| Formula | Space group | experiment | Theory | Volume [Å³ per atom] |
|---|---|---|---|---|
| PdGe (palladium monogermanide) | Cmcm | PdGe (Pnma): volume = 15.75 Å³/atom (diffraction) | GGA-PBEsol | 16.6 |